Simulation summary

Rh2LiGe2 (P4/mbm, tetragonal) / DFT (r2SCAN) / computed Eg 0.00 eV
RuFeBa2O6 (I4/mmm, tetragonal) / r2SCAN+U / computed Eg 0.99 eV
WTeSe (R3m, rhombohedral) / r2SCAN+D4 / net magnetization 0.00 μ_B/atom
B2O3 (P1, triclinic) / r2SCAN0 / computed minimum direct band gap 11.95 eV / theoretical density 3.20 g/cc / energy relative to competing phases 16 meV atom⁻¹ [observed: B2O3 (amorphous): density = 1.844 g/cm³ (291 to 298 K)]
BeTa2 (I4/mcm, tetragonal) / DFT-PBE / heat of formation -0.17 eV per atom
BaW3N6 (P63/m) / DFT (r2SCAN) / theoretical density 8.26 g/cc / cohesive energy per atom 5.99 eV per atom / density of states at the Fermi level 0.371 per eV per atom
PdRb2F6 (P6_3mc, hexagonal) / DFT (r2SCAN) / cell volume per atom 16.6 Å³ per atom [observed: PdRb2F6 (Fm-3m): volume = 17.48 Å³/atom (diffraction)]
CsAgBr2 (Cmcm) / r2SCAN+rVV10 / heat of formation -1.25 eV per atom